First-principles data

formula & symmetry & system & expt. & theory & remark & result \\
\hline
InB3P4 & P-43m & - & - & PET-MAD-S 1.6 (machine-learned potential) & without LO-TO splitting & ω_max(Γ) 668 cm^-1 \\
CuInClBr & Amm2 & - & - & TPSS & doubtful & reciprocal of the direction-averaged inverse hole effective mass 0.952 mₑ \\
lanthanum monotelluride (LaTe) & Fm-3m & using the LaSe cell parameters & - & WC & - & D(E) averaged from about 0.2 eV below to about 0.2 eV above EF 0.523 states/eV per atom; average Fermi velocity 8.367 10⁵ m/s \\
In2SeS & P-1 & - & - & PBE+D3 & - & reciprocal of the direction-averaged inverse hole effective mass 0.316 mₑ \\
Ba2LaFe3O9 & P-3m1 & at 10 GPa & - & SCAN & - & D(E) averaged from about 0.4 eV below to about 0.4 eV above EF 0.234 states/eV per atom; spin polarization near EF -22.66 %; maximum atom-resolved spin moment 3.273 Bohr magnetons \\
Li9Si4 & P6_3/mmc & using the Li9Ge4 cell parameters & - & DFT (PBE) & - & D(E) averaged from about 0.4 eV below to about 0.4 eV above EF 0.215 states/eV per atom \\
NaSn2 & I4/mmm & - & - & DFT (PBEsol) & - & mass density 5.351 g cm⁻³; nearest-neighbor distance averaged over all atoms 3.171 Å; a-axis lattice constant 3.919 Å; cell parameter along the c axis 10.53 Å; average nearest-neighbor distance at the 12-coordinate Sn site 3.413 Å \\
Sn3Sb4 & P6_3/m & - & - & DFT-LDA & - & theoretical VBM–CBM gap 0.00 eV \\
w-boron nitride & P6_3mc & - & BN (F-43m): volume 5.91 Å³/atom (diffraction) & PET-OMat-S+D3(BJ) (machine-learned potential) & - & mean atomic volume 5.9 A^3/atom \\
silver antimony disulfide (AgSbS2) & R3m & - & - & PET-OMat-S (machine-learned potential) & - & elastic stiffness coefficient c44 4.08 GPa; ν (Hill average) 0.413; longitudinal sound velocity vl (polycrystalline) 3.664 km s⁻¹; vt (polycrystal) 1.407 km s⁻¹; θD from elastic constants 164.3 K \\
ordered Hf0.5Zr0.5N & P-6m2 & -1.5% axial strain in the [1-100] direction & - & DFT (PBEsol) & - & average lateral strain 0.338 % \\
SrHfTe6 & - & 2D slab & - & DFT (PBEsol) & - & D(E) averaged from about 0.2 eV below to about 0.2 eV above EF 0.365 states/eV per atom \\
PtIrGeSi & P4mm & - & - & PET-OMat-S (machine-learned potential) & - & formation energy -0.40 eV per atom \\
HfCoNi2Si4 & Pm & +2% axial strain along [100] at fixed cross-section & - & LAK & - & D(E) averaged from about 0.2 eV below to about 0.2 eV above EF 0.398 states/eV per atom \\
BaSrHf2O6 & Pmm2 & - & - & DFT (PBE) & - & theoretical Eg (direct) 4.033 eV \\
thallous chloride (TlCl) & Fm-3m & - & TlCl (Pm-3m): volume 29.68 Å³/atom (diffraction) & r2SCAN+SOC & - & mean atomic volume 33.1 A^3/atom \\
Pd2Au3Ag & C2/m & +1% biaxial strain in the (001) plane, other dimensions held & - & r2SCAN meta-GGA & doubtful: two programs disagree under PBEsol & E(ε) − E(0) 3.308 meV/atom \\
NbGeCSi & P3m1 & - & - & DFT (PBEsol) & - & mean atomic volume 16.1 A^3/atom \\
ordered Ge0.4Si0.6 & Cm & (010) in-plane biaxial strain of -2% & - & GFN1-xTB (tight binding) & - & mean atomic volume 22.3 A^3/atom \\
Ti4IrAu3 & P4/mmm & - & - & DFT (PBE) & - & D(E) averaged from about 0.2 eV below to about 0.2 eV above EF 1.407 states/eV per atom \\
lanthanum ditelluride (LaTe2) & P4/nmm & - & - & PBE+D3(BJ) & - & formation energy -1.44 eV per atom \\
platinum monogermanide (PtGe) & I-4m2 & - & PtGe (Pnma): formation enthalpy -90.79 kJ/mol (direct synthesis calorimetry) & r2SCAN meta-GGA & - & formation energy -0.03 eV per atom \\
CuGaI4 & I-4 & (001) in-plane biaxial strain of +1.5% & - & DFT (PBE) & doubtful & electron effective mass m* 0.79 mₑ \\
Al2NP & R3m & +1.6% axial strain in the [1-100] direction & - & r2SCAN+D3(BJ)-ATM & - & mean atomic volume 15.0 A^3/atom \\
Nd3Ni3Bi4 & I-43d & - & - & DFT (PBE) & - & formation energy -0.59 eV per atom \\
Cs3RbClI3 & R-3m & (10-10) in-plane biaxial strain of +2% & - & DFT (PBEsol) & - & mean atomic volume 43.4 A^3/atom \\
Cs2MoZnF6 & Fm-3m & - & - & r2SCAN meta-GGA & - & D(E) averaged from about 0.2 eV below to about 0.2 eV above EF 0.767 states/eV per atom; spin polarization near EF 99.98 %; maximum atom-resolved spin moment 1.125 Bohr magnetons \\
cubic perovskite barium tin oxide & - & at 4 GPa & BaSnO3 (cubic, Pm-3m) at ambient pressure: density 7.23 g/cm³ (calculated from lattice constant) & DFT (PBE) & - & mass density 7.133 g cm⁻³; nearest-neighbor distance averaged over all atoms 2.240 Å; average nearest-neighbor distance at the 6-coordinate Sn site 2.068 Å \\
germanium monoselenide (GeSe) & - & 2D slab, biaxial in-plane strain ε = +0.5% & - & DFT (PBEsol) & - & IP 4.36 eV \\
C15 Au2Pb & - & (001) in-plane biaxial strain of +1% & - & DFT (PBEsol) & - & lowest zone-center optical phonon frequency (negative if imaginary) -26.13 cm^-1 \\
CsRbPtCl6 & F-43m & at 6 GPa & - & DFT (PBE) & - & theoretical Eg (direct) 1.478 eV \\
PtSnS2Se2 & P3m1 & - & - & GW (G0W0@PBE) & - & theoretical VBM–CBM gap 0.50 eV \\